We ran G0W0 with spin-orbit coupling on PbZrO3 [Amm2] and found that its theoretical band gap is 3.72 eV.

When Y4PtCu3 [Pmm2] is calculated with LDA, the theoretical band gap is 0.00 eV.

When V [Pm$\bar{3}$n] (no spin) is calculated with r²SCAN, the theoretical band gap is 0.00 eV. In experiments on V (Im-3m), the band gap is 0 eV (a metal, no gap).

We ran r²SCAN on Cu3Ag4 [R-3m] and found that its theoretical band gap is 0.00 eV.

When Nb$_8$Li$_3$NaO$_{22}$ [P1] is calculated with r2SCANh, the theoretical band gap is 4.11 eV.

We ran HSE06 on TmYO$_4$ [Cm] (remark: 4f levels left out) and found that its theoretical band gap is 5.89 eV.

We ran HSE06 on ScLiO$_2$ [I4$_1$/amd] and found that its theoretical band gap is 5.74 eV.

When MoZnSr$_2$O$_6$ [P2$_1$/c] is calculated with an optimally tuned hybrid with spin-orbit coupling, the theoretical band gap is 4.02 eV. Experimentally, MoZnSr2O6 (I4/m) has a band gap of 2.7 eV (powder, diffuse reflectance).

We ran HSE06 on In$_8$As$_8$ClF$_{47}$ [P1] and found that its theoretical band gap is 4.25 eV.

We ran DD-RSH-CAM with spin-orbit coupling on AlNaK$_2$As$_2$ [Ibam] and found that its theoretical band gap is 2.29 eV.

When CaIn5O8 [F-43m] is calculated with r²SCAN, the theoretical band gap is 0.00 eV.

We ran r²SCAN on TiMnB3 [Cmcm] and found that its theoretical band gap is 0.00 eV.

We ran r²SCAN on NaNdO2 [R-3m] (remark: 4f levels left out) and found that its theoretical band gap is 4.58 eV.

We ran HSE06 on ordered ZnTe$_{0.2}$Se$_{0.8}$ [I$\bar{4}$m2] and found that its theoretical band gap is 2.11 eV.

When Cu7MgP8N16 [I-4] (no spin) is calculated with B3LYP, the theoretical band gap is 0.00 eV.

We ran HSE06 on Al$_{10}$MgO$_{16}$ [R3m] and found that its theoretical band gap is 6.59 eV.